Simulation summary

Ge substituting for Al in PrYAl4 (F-43m) (25% Ge) was studied in PBE, where its cell length a equals 7.919 Å, its ⟨d⟩ from the doped site to its 6 NNs equals 2.817 Å and its lattice volume change on a per-atom basis equals -1.057 %.
Within PBE, the (110) surface of RbNaTiF6 (F-43m) (12.0 Å film) is found to have an avg. NN distance r_NN of 2.040 Å, a slab thickness between the outermost nuclei of 11.62 Å and a minimum interatomic distance of 1.825 Å.
The (11-20) surface of Mg3STe2 (P-3m1) (10.0 Å film) was studied in r2SCAN+D3(BJ), where its IP equals 4.9 eV.
The point defect V_N⁰ (site 2 of 4) in alpha-Si₃N₄ (cell size N_atoms = 28) was studied in PBEsol, where its cell spin magnetic moment equals 1 μ_B and its maximum atom-resolved spin moment equals 0.048 μ_B.
the Ga₃ScAl₂N₆ (101̄0) surface (P31m) (14.5 Å thin film) was studied in PBE, where its IP equals 5.9 eV.
Within PBEsol, the point defect Al_Ge (site 2 of 5) in ordered Ge₂.₅Si₀.₅N₄ (Pm) (1/10 substitution) (remark: doubtful) is found to have a cell spin magnetic moment of 0.001 μ_B and a maximum atom-resolved spin moment of 0.000 μ_B.
The point defect Si_Ga in Ag₃Ga (Pm3̄m) (1/8 substitution) was studied in MACE-MPA-0 (machine-learned potential), where its substitutional energy equals 0.8 eV.
Within HSE06, Sr₂ZrTiO₆ (I4/m) is found to have a computed band gap E_g of 4.2 eV.
The point defect V_Al⁰ in AlBN₂ (R3m) (cell size N_atoms = 28) was studied in HSE06@PBE, where its computed maximum gap around the Fermi energy equals 2.253 eV, its computed gap between the highest occupied and lowest unoccupied levels equals 2.035 eV, its cell spin magnetic moment equals 3 μ_B and its maximum atom-resolved spin moment equals 0.304 μ_B.
Within r²SCAN, Si substituting for P in Zn2PBr (P3m1) (1 in 9) is found to have a cell length a of 3.982 Å, a c-axis length of 7.039 Å, a ⟨d⟩ from the doped site to its 4 NNs of 2.329 Å and a lattice volume change on a per-atom basis of 0.762 %.
Within HSE06@PBE, the (11-20) surface of PbSnSeTe (R3m) (6.6 Å film) is found to have a computed E_g^dir of 0.937 eV.
chalcopyrite CuInSe2 (I-42d) was studied in PBEsol, where its volume equals 24 Å³/atom. As measured, it has a volume of 24.24 Å³/atom (diffraction).